First-principles data

Ca1 Cu2 Si1(10-10) surface [No. 166], 5.9 Å thick
functional: HSE06
computed band gap: 0.0 eV

VNiGe [Pnma], (001) surface, 7.0 Å film
functional: r2SCAN
density of states within about 0.2 eV of the Fermi level: 0.880 states/eV per atom

quadruple perovskite AgCu₃V₄O₁₂, neutral antisite vanadium on the Cu sublattice, supercell size: 40 atoms, reference: pure elements
functional: HSE06
remark: doubtful: it includes the strain energy of another functional's geometry
defect formation energy: -10.4 eV

Al4 As1 Ga4 P7 [No. 8], Si replacing P (Si(P)) (site 6 of 7), 1 out of 21
functional: r2SCAN+SOC
remark: doubtful: it includes the strain energy of another functional's geometry
substitution energy: 2.7 eV

Ga2 Ge1 Mg3 O8 [No. 8], neutral O monovacancy (V(O)) (site 1 of 8), supercell size: 28 atoms, reference: pure elements
functional: optPBE-vdW
remark: doubtful: it includes the strain energy of another functional's geometry
defect formation energy: 4.8 eV

Nb1 Ta1 W6 [No. 65], neutral antisite Ta on the Nb sublattice (Ta(Nb)), supercell size: 32 atoms, reference: pure elements
functional: PBEsol
defect formation energy: -0.1 eV

Ca5 Ge3 [No. 140], Sb replacing Ge (Sb(Ge)) (8-fold site), 1 out of 12
functional: HSEsol
density of states within about 0.4 eV of the Fermi level: 0.169 states/eV per atom

ZnCdW2Se8 [P2]
functional: HSE06
density of states within about 0.4 eV of the Fermi level: 0.211 states/eV per atom

Mo8 Ta1 Ti3 [No. 71], W replacing Mo (W(Mo)) (next to 4 Mo, 1 Ta and 3 Ti), 1 out of 24
functional: PBEsol
density of states within about 0.4 eV of the Fermi level: 0.757 states/eV per atom

MoPt3 [I4/mmm]
functional: PBEsol
density of states within about 0.2 eV of the Fermi level: 0.779 states/eV per atom
mean Fermi velocity: 4.238 10⁵ m/s

Pt1 Ta1 Zn2 [No. 99]
functional: r2SCAN+rVV10+SOC
energy of formation: -0.3 eV per atom

N1 O3 Sc3 [No. 11], C replacing N (C(N)), 1 out of 4
functional: r2SCAN
lattice constant a: 5.982 Å
lattice constant b: 3.167 Å
lattice constant c: 8.721 Å
mean distance from the doped site to its 5 nearest neighbours: 2.238 Å
change in volume per atom: 1.068 %

Co1 Ge1 Ti1(10-10) surface [No. 186], 3.4 Å thick
functional: r2SCAN
work function: 4.5 eV

CaAg2In [Fm-3m], (110) surface, 9.8 Å film
functional: r2SCAN+D3(BJ)-ATM
density of states within about 0.2 eV of the Fermi level: 0.476 states/eV per atom

C4 Cs3 O4 Rb1 [No. 38]
functional: PBEsol
energy of formation: -0.9 eV per atom

Cs1 K1 Se4 Tl2 [No. 97]
functional: PBEsol
energy of formation: -0.6 eV per atom

Co1 Ge2 Ir1 La1(100) surface [No. 119], 6.1 Å thick
functional: GAM
work function: 3.6 eV

Ca4 Mg1 Te5 [No. 166]
functional: HSE06
computed band gap: 2.3 eV

HgZn2S2Te [P3m1]
functional: PBEsol0
computed widest gap near the Fermi level: 0.689 eV
computed gap between filled and empty levels: 0.689 eV

Pb4 S1 Se3(010) surface [No. 12], 6.4 Å thick
functional: r2SCAN
electron affinity: 4.3 eV

alpha-cesium antimony chloride [No. 164]
functional: r2SCAN
lattice constant a: 7.626 Å
lattice constant c: 9.320 Å
experimental value: a = 7.633, c = 9.345 Å

Hf3PtS8, neutral Hf vacancy (site 1 of 2) in a sheet, 36-atom cell
functional: HISS
ionization potential: 6.9 eV

Ag3SbSe3 [R-3], P substituting for Sb, 1 in 4
functional: r2SCAN
substitution energy: 1.2 eV

Ta3VW4 [P4/mmm], (110) surface, 4.5 Å film
functional: r2SCAN
remark: doubtful
density of states within about 0.2 eV of the Fermi level: 1.133 states/eV per atom